PBEsol predicts that cubic cesium thallium rhodium fluoride (Cs<sub>2</sub>TlRhF<sub>6</sub>) [#225] has a volume of 19 Å^3/atom.

PBEsol predicts that wurtzite gallium monoarsenide (+1.8% [0001]/[1-100] shear strain) has an electron effective mass m* of 0.03 m0. When unstrained GaAs (zincblende, F-43m) is measured, the electron mass is 0.068 m_e.

HSE06 predicts that chalcopyrite copper gallium ditelluride [#122] (+1% strain applied along the [110] axis) has a calculated lowest direct bandgap of 1.296 eV, a hole eff. mass (directional harmonic avg.) of 0.212 m0, an elastic strain energy of 0.602 meV per atom and a longitudinal stress in uniaxial tension (+) or compression (−) of 0.695 GPa. When CuGaTe2 (I-42d) is measured, the hole mass is 0.65 m_e (powder, doped, 300 K, density-of-states mass from measured Seebeck and Hall data). When unstrained CuGaTe2 (chalcopyrite, I-42d) is measured, the band gap is 1.23 eV.

HSE06 gives tetragonal lead mercury zinc telluride (PbHgZnTe<sub>3</sub>) [#107] a calculated energy gap of 0.0 eV.

PET-OMat-S (machine-learned potential) predicts that CuZnGaSe3 [Cm] (Cm order with 57% unlike pairs) has an E<sub>rel</sub> (reference: Cm ordering, 71% unlike pairs) of 23.54 meV per atom.

PBEsol gives orthorhombic Al-Nb-W compound Al<sub>2</sub>NbW<sub>5</sub> [#65] a D(E) averaged from about 0.4 eV below to about 0.4 eV above E<sub>F</sub> of 0.753 states/eV per atom, a G<sub>H</sub> of 79.18 GPa, a Young's modulus (Voigt–Reuss–Hill average) of 214.0 GPa, a ν<sub>H</sub> of 0.351, a speed of sound (longitudinal, polycrystalline) of 4.938 km/s and a v<sub>t</sub> (polycrystal) of 2.364 km/s.

HSE06+D3 predicts that trigonal W<sub>2</sub>SSe<sub>2</sub>Te [#156] ((0001) in-plane biaxial strain of +0.8%) has an a-axis length of 3.312 Å, a c of 13.22 Å, a density ρ of 9.058 g/cc, an average nearest-neighbor distance of 2.516 Å, a smallest first-neighbour distance of tungsten of 2.424 Å and a maximum first-shell bond length around tungsten of 2.684 Å.

SevenNet-0 (machine-learned potential) gives rhombohedral YCaB<sub>2</sub>Se<sub>6</sub> [#148] a C<sub>44</sub> of 12.38 GPa, a ν<sub>H</sub> of 0.376, a speed of sound (longitudinal, polycrystalline) of 3.584 km/s, a v<sub>t</sub> (polycrystal) of 1.598 km/s and a Debye characteristic temperature from elastic data of 179.1 K.

HSE06 predicts that trigonal gallium aluminum nitride (GaAlN<sub>2</sub>) [#156] (P3m1-type order, 12% pairs of dissimilar atoms) has a calculated energy gap of 3.8 eV.

rVV10 gives hexagonal OsO<sub>2</sub>F<sub>4</sub> [#169] ((0001) in-plane biaxial strain of +1.5%) an electron effective mass m* of 3.58 m0.

PBEsol predicts that cubic Sc-Pd-Li compound ScPd<sub>2</sub>Li [#225] has a reflectance at 589 nm of 52.56 %, an index of refraction n for 589 nm light of 2.209, an extinction coefficient at 589 nm of 2.886, an index of refraction n for 193 nm light of 1.052 and an extinction coefficient at 193 nm of 2.068.

PBEsol+DMFT predicts that TaCo4Cu [F-43m] (+4.5% biaxial strain in the (001) plane, other dimensions held) has a largest paramagnetic-state d-shell local moment at long times of 0.468 Bohr magnetons, a maximum instantaneous local moment of a d shell of 1.514 Bohr magnetons and a quasiparticle mass enhancement of 1.774.

r²SCAN+rVV10 gives monoclinic titanium tin platinum sulfide (TiSnPt<sub>2</sub>S<sub>8</sub>) [#10] a volume of 20 Å^3/atom.

N12 predicts that monoclinic cobalt metaborate (CoB<sub>2</sub>O<sub>4</sub>) [#15] (up-down-up-down spin configuration) has a D(E) averaged from about 0.4 eV below to about 0.4 eV above E<sub>F</sub> of 0.528 states/eV per atom, a largest atomic spin magnetic moment of 2.363 Bohr magnetons and an energy relative to the state initialized with parallel spins of 367.1 meV per Co atom.

optB88-vdW predicts that orthorhombic Ta-Nb-Mo compound TaNbMo<sub>2</sub> [#47] ((010) in-plane biaxial strain of -3%) has a D(E) averaged from about 0.2 eV below to about 0.2 eV above E<sub>F</sub> of 0.653 states/eV per atom and an avg. Fermi velocity v<sub>F</sub> of 7.028 10⁵ m/s.

MACE-MPA-0 (machine-learned potential) predicts that BaTiAs2O8 [P-3] (+1.5% biaxial strain in the (0001) plane) has a volume of 15 Å^3/atom.

r2SCAN gives Cs4CdZnGe2 [C2/m] (+3% biaxial strain in the (001) plane, other dimensions held) an average nearest-neighbor distance of 3.201 Å, a smallest first-neighbour distance of germanium of 2.428 Å and a maximum first-shell bond length around germanium of 2.604 Å.

PET-OMat-S+D3(BJ) (machine-learned potential) predicts that Hg6TeS5 [P31m] has a ΔE<sub>f</sub> of -0.2 eV per atom.

LDA predicts that orthorhombic V-Pd compound VPd<sub>5</sub> [#65] has a magnetic moment of 0.1 μ_B/atom.

PBEsol predicts that MgFeSn [P4/nmm] (spins 90° spiral) has a magnetic moment of 0.0 μ_B/atom.

PET-OMat-S+D3(BJ) (machine-learned potential) gives cubic sodium barium zinc antimonide (NaBaZnSb) [#216] a G<sub>H</sub> of 11.55 GPa, a Young's modulus (Voigt–Reuss–Hill average) of 30.27 GPa, a C<sub>11</sub> of 42.99 GPa, a C<sub>12</sub> of 18.48 GPa, a C<sub>44</sub> of 11.10 GPa and a ν<sub>H</sub> of 0.311.

r2SCAN predicts that monoclinic cesium nickel rhodium sulfide (Cs<sub>2</sub>NiRhS<sub>4</sub>) [#13] (-2% strain applied along the [010] axis) has a magnetic moment of 0.1 μ_B/atom.

rMS-RPBEl gives orthorhombic lead cadmium tin sulfide (Pb<sub>2</sub>CdSnS<sub>4</sub>) [#65] (remark: doubtful: the gap is so narrow that the bands may be crossed or inverted) a calculated lowest direct bandgap of 0.420 eV.

MACE-MPA-0 (machine-learned potential) predicts that cubic lead pyrotantalate (Pb<sub>2</sub>Ta<sub>2</sub>O<sub>7</sub>) [#227] (at the lattice parameters of Ca<sub>2</sub>Ta<sub>2</sub>O<sub>7</sub>) has a bulk modulus B of 229 GPa.